Computed values

With MS-B86bl, we obtain for Cs2SrMgBi2 [P-4m2] a volume per atom of 46.6 A^3/atom.
With optB88-vdW, we obtain for Zr3Cu4Si2 [P-62m] a volume per atom of 15.7 A^3/atom. As measured, it has a volume of 15.55 Å³/atom (diffraction).
Calculations on ordered MgTe0.5S0.25Se0.25 [Pmm2] with DFT-PBEsol yield a volume per atom of 28.5 A^3/atom.
With OFR2, we obtain for ZnCdSe2 [Pmc21] a volume per atom of 25.2 A^3/atom.
With DFT-r2SCAN, we obtain for K2GeBr4 [C2/m] (-0.5% (001) biaxial strain) a volume per atom of 31.8 A^3/atom.
With DFT-r2SCAN, we obtain for W2VSi2 [P4/mbm] a volume per atom of 13.9 A^3/atom.
Calculations on Y6N3S2O [C2/m] with DFT-PBEsol yield a volume per atom of 16.1 A^3/atom.
With r2SCAN+D3(BJ)-ATM, we obtain for ordered LaP0.8As0.2 [Immm] a volume per atom of 28.0 A^3/atom.
Calculations on NaZnCl3 [R-3] with MACE-MPA-0 (machine-learned potential) yield a volume per atom of 23.1 A^3/atom.
Calculations on gold (Au) (+3% (111) biaxial strain) with DFT-PBEsol yield a volume per atom of 17.4 A^3/atom. In the lab, unstrained Au (Fm-3m) shows a volume of 16.88 Å³/atom (293 K, diffraction).
Calculations on Ti2PtSi2 [P4/mbm] with PET-OMat-S (machine-learned potential) yield a volume per atom of 14.9 A^3/atom.
Calculations on ordered Hf2In0.5Al0.5 [P-6m2] with MACE-MPA-0 (machine-learned potential) yield a volume per atom of 20.8 A^3/atom.
With PET-OMat-S (machine-learned potential), we obtain for La2Cu2GeGa [P-6m2] a volume per atom of 22.5 A^3/atom.
Calculations on Be3MgSeTe3 [R3m] (uniaxially strained by -0.8% along [0001]) with DFT-PBEsol yield a volume per atom of 23.0 A^3/atom.
With DFT-r2SCAN, we obtain for In2AlN3 [P3m1] (-1.5% uniaxial strain along [0001]) a volume per atom of 13.7 A^3/atom.
With DFT-HSE06, we obtain for TaNbC [Cm] a volume per atom of 13.8 A^3/atom.
With DFT-r2SCAN, we obtain for BaCa2Pb3S6 [C2/m] a volume per atom of 26.7 A^3/atom.
With DFT-PBEsol, we obtain for Rb2BaSrSb2 [P-4m2] a volume per atom of 45.6 A^3/atom.
Calculations on Ra2PdO3 [Immm] with r2SCAN+rVV10 yield a volume per atom of 18.6 A^3/atom.
Calculations on ScTa2Ru3 [P4/mmm] with HISS yield a volume per atom of 15.7 A^3/atom.
With r2SCAN+SOC, we obtain for ordered Na0.2K0.4Rb0.4F [C2/m] a volume per atom of 18.8 A^3/atom.
Calculations on SrPdAlSi2 [I-4m2] with BEEF-vdW yield a volume per atom of 18.9 A^3/atom.
With DFT-PBEsol, we obtain for Pt2Zn2Si [P-3m1] a volume per atom of 15.4 A^3/atom.
Calculations on lanthanum sesquisulfide (La2S3) [C2/m] with DFT-PBEsol yield a volume per atom of 30.5 A^3/atom. Experiment gives La2S3 (Pnma) a volume of 25.78 Å³/atom (diffraction).
With EAM (force field), we obtain for AgCuAl2 [Cm] (remark: doubtful: it relaxed to a cell whose proportions differ from the given one's by over 8%) a volume per atom of 15.7 A^3/atom.
Calculations on Ge2Si [Imm2] with PET-MAD-S 1.6 (machine-learned potential) yield a volume per atom of 21.9 A^3/atom.
Calculations on ordered BaZn2CdAl0.5Ga0.5 [Amm2] with DFT-PBEsol yield a volume per atom of 22.9 A^3/atom.
With DFT-PBEsol, we obtain for Ti5MoCo4 [P4/mmm] (+0.75% (110) biaxial strain) a volume per atom of 13.3 A^3/atom.
With DFT-HSE06, we obtain for MgV4AlC2 [P-6m2] a volume per atom of 12.3 A^3/atom.
Calculations on ordered PtS0.5Se0.5Te [Cm] with optPBE-vdW yield a volume per atom of 23.0 A^3/atom.
Calculations on Y2Rh4GaB3C2 [Amm2] with PET-MAD-S 1.6 (machine-learned potential) yield a volume per atom of 13.4 A^3/atom.
With SevenNet-0+D3(BJ) (machine-learned potential), we obtain for BSe [P-3m1] (remark: doubtful: it relaxed to a cell whose proportions differ from the given one's by over 8%) a volume per atom of 15.7 A^3/atom.